Compound & Symmetry & Method & Remark & Result & experiment \\
\hline
rock-salt MgSe & Fm-3m & hybrid DFT (HSE06) & - & calculated smallest direct band-gap energy Eg,dir 3.61 eV & MgSe (zinc blende, F-43m): band gap 4.05 eV (300 K) \\
barium tritelluride & P4̄2₁m, No. 113 & hybrid DFT (HSE06) & - & calculated smallest direct band-gap energy Eg,dir 1.60 eV & - \\
CuAu-type In₀.₅Ga₀.₅As & - & r2SCAN+rVV10 & - & calculated smallest direct band-gap energy Eg,dir 0.35 eV & In0.5Ga0.5As (alloy, F-43m): band gap 0.72 eV (polycrystal, 300 K, direct, n = 5e16 to 2.5e18 cm-3, photoconductivity) \\
Li₂CuVS₄ (lithium copper vanadium sulfide) & I4̄2m, No. 121 & hybrid DFT (HSE06) & - & calculated smallest direct band-gap energy Eg,dir 1.86 eV & - \\
Ag3Ge2Si3P6 & I-43m & hybrid DFT (HSE06) & - & calculated smallest direct band-gap energy Eg,dir 0.94 eV & - \\
LiCdGa₃As₄ (lithium cadmium gallium arsenide) & P4̄3m, No. 215 & hybrid DFT (HSE06) & - & calculated smallest direct band-gap energy Eg,dir 0.70 eV & - \\
CuZnAuSiTe₄ & I4̄, No. 82 & hybrid DFT (HSE06) & - & calculated smallest direct band-gap energy Eg,dir 1.12 eV; density 6.37 g/cm^3; formation energy with respect to competing phases 24 meV/atom & - \\
CsTlGe₂Te₄ & P2₁/c, No. 14 & r2SCAN+rVV10 & - & calculated smallest direct band-gap energy Eg,dir 0.86 eV & - \\
TbPoF & P2₁3, No. 198 & hybrid DFT (HSE06) & 4f levels left out & calculated smallest direct band-gap energy Eg,dir 2.92 eV & - \\
Ba2YNbO6 & Fm-3m & r2SCANh & - & calculated smallest direct band-gap energy Eg,dir 4.38 eV; density 6.10 g/cm^3; formation energy with respect to competing phases -69 meV/atom & band gap 3.8 eV (powder, diffuse reflectance), density 6.11 g/cm³ \\
Mg₂Zn₂Te₃I₂ & I4̄m2, No. 119 & hybrid DFT (HSE06) & - & calculated smallest direct band-gap energy Eg,dir 2.95 eV & - \\
CsKI2 & R-3m & hybrid DFT (HSE06) & - & calculated smallest direct band-gap energy Eg,dir 4.94 eV & - \\